Simulation summary

Crystal & Symmetry & System & Functional & Remark & Result & measured \\
\hline
Ni2Ag2SnSb & P4mm & at the lattice parameters of Ag2Au2SnSb & MACE-MPA-0 (machine-learned potential) & without LO-TO splitting & highest zone-center phonon 129 cm-1 & - \\
Ba4NiZn & P4/mmm & - & DFT-PBEsol & - & elastic constant C33 25.74 GPa; elastic constant C44 6.51 GPa; Poisson's ratio (Hill average) 0.267; longitudinal speed of sound in a polycrystal 2.440 km/s; transverse speed of sound in a polycrystal 1.377 km/s; elastic Debye temperature 136.9 K & - \\
Ir4Ga3Ge & P4/mmm & - & PET-OMat-S (machine-learned potential) & - & lowest optical phonon at the zone centre (negative if imaginary) 30.61 cm⁻¹ & - \\
Rb5CuSbAs & R3m & - & PET-MAD-S 1.6 (machine-learned potential) & - & bulk modulus 17 GPa & - \\
MgGaScSe2Te2 & C2 & - & PET-MAD-S 1.6 (machine-learned potential) & - & formation energy -1.04 eV/atom & - \\
BaMg5P4 & P-3m1 & +2.25% [1-100] uniaxial strain, lateral dimensions fixed & DFT-r2SCAN & - & calculated band gap 1.19 eV & - \\
L21 TiFe2Si & - & - & DFT (LDA) & - & calculated smallest direct gap 0.392 eV & TiFe2Si (full Heusler L2_1, Fm-3m): band gap = 0.4 eV (film, 300 K, optical absorption) \\
Zn4SeS3 & P-43m & - & vdW-DF3-opt2 & - & formation energy -0.83 eV/atom & - \\
InAl2S3 & C2/m & - & DFT (LDA) & doubtful: it includes the strain energy of another functional's geometry & formation energy -0.80 eV/atom & - \\
AlSiCN & P3m1 & uniaxially strained by -1.6% along [11-20] & DFT-r2SCAN & - & lattice constant a 3.086 Å; lattice constant c 5.030 Å; density 3.279 g/cm³; mean distance to the nearest neighbour 1.840 Å; shortest distance from Al to its first shell of neighbours 1.889 Å; longest distance from Al to its first shell of neighbours 1.999 Å & - \\
MgTl2SiSe4 & I-42m & +1% biaxial strain in the (001) plane & CAM-B3LYP & - & calculated smallest direct gap 3.594 eV & - \\
ZrPd3Au2 & Cmmm & (001)-plane biaxial strain: -2% & DFT (LDA) & - & density of states within about 0.2 eV of the Fermi level 0.372 states/eV per atom & - \\
Nb2O5 & P2_1/m & - & r²SCAN+D3(BJ)-ATM & - & volume 12.6 Å³/atom & Nb2O5 (C2/c): volume = 11.91 Å³/atom (diffraction) \\
Ti2Se3 & R-3c & - & PET-OMat-S (machine-learned potential) & without LO-TO splitting & highest zone-center phonon 318 cm-1 & - \\
CaS3 & Aea2 & -2.25% biaxial strain in the (001) plane, other dimensions held & r²SCAN+D3(BJ)-ATM & doubtful & mean electronic relative permittivity 5.926; long-wavelength refractive index (mean over directions) 2.434 & - \\
AuPd3In2 & Amm2 & - & DFT-HSE06 & - & volume 17.0 Å³/atom & - \\